Simulation summary

Calculations on ferroelectric LiNbO3 (R3c) with PET-MAD-S 1.6 (machine-learned potential) yield a V/N of 10.5 Å^3/atom. Measurements on LiNbO3 (R3c) find a volume of 10.62 Å³/atom (293 K, diffraction).

Calculations on a sheet of InTe (two layers, parallel, Te over Te) with DFT-HSE06 yield a calculated E_gap of 1.86 eV.

Calculations on AuAgInSn (Pmm2) (1/1 superlattice) with DFT-PBE yield a density of states within about 0.4 eV of the Fermi energy of 0.335 states/eV per atom.

Calculations on K2ClBr (R-3m) with DFT-PBE yield an E_form of -1.92 eV atom⁻¹.

Calculations on In2GaAlSb2As2 (Pmm2) (2/2 superlattice) with PET-MAD-S 1.6 (machine-learned potential) yield a transverse acoustic velocity vT in polycrystalline form of 2.251 km s⁻¹ and an elastic-constant Debye temperature TD of 244.2 K.

With DFT (LDA), we obtain for a 2D form of cadmium diiodide (2L, parallel, top-layer I over bottom-layer Cd) an IP of 6.35 eV.

Calculations on a 2D form of SnSSe (2L, θ = 180°, Se atop Sn) with PET-MAD-S 1.6+D3(BJ) (machine-learned potential) yield a bilayer E_bind per unit area of 0.284 J m⁻².

With DFT-PBEsol, we obtain for Sn2Si3Ge3 (P21) (2 + 2 superlattice) an E_form of 0.08 eV atom⁻¹.